PET-OMAD-S (machine-learned potential) gives copper aluminum telluride (CuAlTe<sub>2</sub>) (I-42d) (-1.5% biaxial strain in the (001) plane) an energy relative to the unstrained cell of 2.233 meV/atom and a mean in-plane stress, positive in tension of -0.925 GPa. PBEsol+DMFT predicts that Ag2Cu2CrTe4 (C2/m) has a computed band gap of 0.00 eV. LDA predicts that the calcium zinc oxide Ca<sub>3</sub>ZnO (Pm-3m) (-2% biaxial strain in the (110) plane) has a volume of 20.1 Å³ per atom. HSE06 predicts that ClO<sub>3</sub>RbU (P2<sub>1</sub>/m) (+3% uniaxial strain along [100], other dimensions held) has a computed band gap of 3.81 eV. PBEsol gives Rb2Cu2TiS4 (P42/mcm) a volume of 22.3 Å³ per atom. Experiment gives Rb2Cu2TiS4 (P42/mcm) a volume of 22.95 Å³/atom (153 K, diffraction). r²SCAN gives Cr<sub>2</sub>IrO<sub>8</sub>Sb (Cmmm) (remark: doubtful) a net moment of 0.33 μB per atom. r2SCAN+rVV10 gives intermetallic WZn<sub>12</sub> (Im-3) a volume of 15.0 Å³ per atom. v2-sregTM gives Mo7RhNi2 (P3m1) (on the lattice of Ru7RhNi2) a density of states within about 0.2 eV of the Fermi level of 0.936 states/eV per atom. r2SCAN+D3(BJ) predicts that In<sub>2</sub>Mg<sub>2</sub>S<sub>3</sub>Te<sub>2</sub> (P-3m1) has a mean electron mass of 0.32 electron masses. r²SCAN predicts that y-YDS (-1% biaxial strain in the (001) plane) has a volume of 12.7 Å³ per atom. As measured, unstrained Y2Si2O7 (P21/m) has a volume of 12.79 Å³/atom (diffraction). rVV10 gives C<sub>28</sub>F<sub>14</sub>S<sub>2</sub> (P-1) a shear modulus (Hill average) of 4.06 GPa, a Young's modulus (Hill average) of 11.02 GPa and a Poisson's ratio (Hill average) of 0.357. r²SCAN predicts that lutetium dicarbide (LuC<sub>2</sub>) (C2/m) has a bulk modulus of 130 GPa. HSE06 gives 2H-copper(I) aluminate (P6<sub>3</sub>/mmc) (+1.5% biaxial strain in the (10-10) plane, other dimensions held) a computed band gap of 3.28 eV. PET-OMat-S+D3(BJ) (machine-learned potential) gives Ga<sub>2</sub>SSe (R3m) (+2% biaxial strain in the (0001) plane) (remark: without LO-TO splitting) a top optical phonon of 315 cm⁻¹. In the lab, unstrained GaSe0.5S0.5 (alloy, layered hexagonal, P63/mmc) shows a highest zone-centre phonon of 340 cm⁻¹ (Raman spectroscopy). HSE06 gives intermetallic BaSrAgBi (F-43m) (-2% biaxial strain in the (111) plane) a volume of 34.5 Å³ per atom. rev-vdW-DF2 gives calcium subnitride (Ca<sub>2</sub>N) (R-3m) a lowest optical phonon at the zone centre (negative if imaginary) of 165.8 cm⁻¹. rMS-RPBEl gives intermetallic CaIr<sub>2</sub>In<sub>2</sub> (I4/mmm) (started as Fmmm) a volume of 21.8 Å³ per atom. r²SCAN gives the hafnium tantalum niobium sulfide Hf<sub>2</sub>TaNbS<sub>8</sub> (P3m1) (remark: doubtful: it includes the strain energy of another functional's geometry) an energy of formation of -1.48 eV per atom. r2SCAN+rVV10 gives CS14 (R-3m) (at 1 GPa) a computed band gap of 2.68 eV. PET-MAD-S 1.6 (machine-learned potential) predicts that intermetallic SrCaIrRh<sub>3</sub> (R3m) (+3% biaxial strain in the (11-20) plane, other dimensions held) has an energy relative to the unstrained cell of 28.63 meV/atom and a mean in-plane stress, positive in tension of 7.629 GPa. PET-OMAD-S+D3(BJ) (machine-learned potential) gives Al<sub>2</sub>Ga<sub>2</sub>PSb<sub>3</sub> (P1) a volume of 25.5 Å³ per atom. r2SCAN+rVV10 gives intermetallic TiTaNiCu<sub>2</sub> (P4/nmm) (-3.6% biaxial strain in the (110) plane, other dimensions held) a density of states within about 0.2 eV of the Fermi level of 0.454 states/eV per atom. rev-vdW-DF2 predicts that the hafnium titanium telluride HfTi<sub>2</sub>Te<sub>6</sub> (P-31m) (remark: doubtful: the average over energy may be far from the value at the Fermi level itself, and can even change the other way) has a density of states within about 0.2 eV of the Fermi level of 0.479 states/eV per atom. PBEsol gives the calcium lead telluride CaPb<sub>4</sub>Te<sub>5</sub> (I4/m) a hole mass (harmonic mean over directions) of 0.186 m_e and a median energy of the optical transitions of 2.224 eV.